DFT-PBEsol gives Sc₂Se₂Te (Immm) a formation energy from the elements of -1.53 eV/atom. DFT-HSE06 predicts that Ba₂Cd₆BiSb (Amm2) (lattice parameters set to Ba₂In₆BiSb values) has a calculated E_gap of 0.00 eV. DFT (LDA) predicts that La₃AuGa₂ (P4/mmm) ((001) in-plane biaxial strain of -1.5%) has an atomic volume of 24.6 Å³ per atom. DFT-PBEsol gives Cu₂AgAu (P2/m) (lattice parameters set to Pd₂AgAu values) a near-Fermi-level density of states (DOS, window half-width ≈ 0.2 eV) of 0.324 states/eV per atom and a Fermi velocity averaged over the Fermi surface of 10.25 10⁵ m/s. BEEF-vdW gives 3R-molybdenum(IV) sulfide (+3% axial strain in the [112̄0] direction) an atomic volume of 19.8 Å³ per atom. When unstrained MoS2 (R3m) is measured, the volume is 17.61 Å³/atom (diffraction). DFT-HSE06 gives LiIn2SbTe2 (I-4m2) (-1.5% biaxial strain in the (110) plane) an out-of-plane strain normal to (110) of 1.540 %. optB86b-vdW predicts that YRu₂GeSi (I4mm) has a lowest zone-center optical phonon frequency (negative if imaginary) of 127.0 cm^-1. DFT-r2SCAN gives Ca3MgPBiI2 (Pm) a ⟨d_NN⟩ (Bi site, 6-fold coordination) of 3.065 angstrom. SevenNet-0 (machine-learned potential) predicts that CoNi2 (I4/mmm) (+1% biaxial strain in the (001) plane) (remark: without LO-TO splitting) has a highest phonon wavenumber at q = 0 (without LO–TO splitting) of 273 cm^-1. DFT-PBEsol gives KAg3Se2 (P-3m1) an elastic stiffness c13 of 10.54 GPa, an elastic stiffness c33 of 11.50 GPa, an elastic stiffness c44 of 10.30 GPa, a VRH Poisson's ratio of 0.256, a longitudinal sound velocity v_l (polycrystalline) of 2.276 km s⁻¹ and an aggregate shear-wave velocity V_S of 1.303 km s⁻¹. DFT (LDA) predicts that V10CrMo (C2/m) has a near-Fermi-level density of states (DOS, window half-width ≈ 0.4 eV) of 1.413 states/eV per atom. r2SCAN+D3(BJ)-ATM predicts that BaCu2TiO3Se (P1) (remark: without LO-TO splitting) has a highest phonon wavenumber at q = 0 (without LO–TO splitting) of 711 cm^-1. DFT (LDA) gives ZrTiVO (Immm) a formation energy from the elements of -1.48 eV/atom. r2SCAN+D3(BJ)-ATM predicts that Mo₄InC₂As (P6̄m2) has an atomic volume of 14.0 Å³ per atom. SOGGA11 gives Fe₂Mn₃Ni (C2/m) (remark: not the ground state; doubtful) a near-Fermi-level density of states (DOS, window half-width ≈ 0.2 eV) of 1.316 states/eV per atom, a spin polarization near the Fermi level of 20.16 % and a maximum local spin moment of 1.958 μB. DFT-r2SCAN gives ordered LiBeP₀.₅As₀.₅ (P4mm) a formation energy from the elements of -0.63 eV/atom. DFT-PBEsol gives MgZn3Ge4As8 (P1) an incompressibility of 65 GPa. r2SCAN+D3(BJ) predicts that ordered Sn₀.₅Ge₀.₅ (Pmna) (+2% axial strain in the [010] direction) has an atomic volume of 28.6 Å³ per atom. rev-vdW-DF2 predicts that MoRuNi₂ (I4/mmm) has an atomic volume of 12.5 Å³ per atom. DFT-PBEsol gives GeSi2 (P-3m1) (-1.5% biaxial strain in the (0001) plane) a calculated direct band gap of 1.317 eV. DFT-r2SCAN predicts that delafossite CuAlO2 (R-3m) (-1% uniaxial strain along [0001]) (remark: without LO-TO splitting) has a highest phonon wavenumber at q = 0 (without LO–TO splitting) of 793 cm^-1. As measured, unstrained CuAlO2 (delafossite, R-3m) has a highest zone-centre phonon of 767 cm⁻¹ (powder, Raman spectroscopy). DFT (LDA) gives ordered Sr₀.₅Ca₁.₅Ag₃In (Pm) (remark: doubtful: it includes the strain energy of another functional's geometry) an enthalpy of mixing ΔH_mix from the Cm end members Sr₂Ag₃In and Ca₂Ag₃In of 4.310 meV/atom. MS1 predicts that LaNiSi2 (R-3m) has a near-Fermi-level density of states (DOS, window half-width ≈ 0.2 eV) of 0.380 states/eV per atom and a Fermi velocity averaged over the Fermi surface of 5.628 10⁵ m/s. DFT (LDA) gives HgZn2Te3 (P3m1) (+1.2% shear strain between [1-100] and [11-20]) (remark: doubtful: the gap is so narrow that the bands may be crossed or inverted) a calculated direct band gap of 0.035 eV.